Calculated properties

1. BaLi₂Se₂ in I4/mmm, tetragonal: r²SCAN E_form -1.78 eV atom⁻¹
2. Sn₂Co in I4/mcm, tetragonal: r²SCAN E_form 0.11 eV atom⁻¹
3. spinel CdFe2O4 in Fd-3m: r2SCAN+U E_form -1.58 eV atom⁻¹ [observed: formation enthalpy -1065 kJ/mol (298 K)]
4. rock-salt LaSb in Fm-3m, no spin: r2SCAN+rVV10 E_form -1.52 eV atom⁻¹ [observed: LaSb (Fm-3m): formation enthalpy -261.1 kJ/mol (300 K, direct-reaction isoperibol calorimetry)]
5. Sr₃GeBr₂ in C2/m, monoclinic: r²SCAN E_form -1.55 eV atom⁻¹
6. cementite (Fe₃C): r²SCAN E_form 0.16 eV atom⁻¹ [observed: formation enthalpy 5 kcal/mol (298 K)]
7. CuPt-ordered GaInP₂ in R3m, rhombohedral: r2SCAN+rVV10 E_form -0.39 eV atom⁻¹
8. Y2FeCo2 in Immm: r²SCAN E_form -0.08 eV atom⁻¹
9. CuC₄H₄O₄·H₂O in Pmn2₁, orthorhombic: r2SCAN+rVV10 E_form -0.75 eV atom⁻¹
10. Sb₁₆Se₂₁S₃ in P1̄, triclinic: r2SCAN+rVV10 E_form -0.29 eV atom⁻¹
11. Bi₂SeS₂ in Pnma, orthorhombic: rev-vdW-DF2 E_form -0.39 eV atom⁻¹
12. MgS₂O₇ in P1̄, triclinic: r²SCAN E_form -1.79 eV atom⁻¹
13. bismuthinite (Bi₂S₃) in Pnma, orthorhombic: rev-vdW-DF2 E_form -0.41 eV atom⁻¹ [observed: formation enthalpy -143.1 kJ/mol, or -0.2966 eV/atom (orthorhombic, 298 K)]
14. hexagonal La₂O₃: r2SCAN+U E_form -3.77 eV atom⁻¹ [observed: formation enthalpy -428.7 kcal/mol (hexagonal, 298.15 K)]
15. rocksalt CdSe: r²SCAN E_form -0.66 eV atom⁻¹ [observed: CdSe (α, P63mc): formation enthalpy -146.8 kJ/mol (298.15 K, Knudsen/torsion effusion)]
16. IrSb2 in P21/c: r²SCAN E_form -0.43 eV atom⁻¹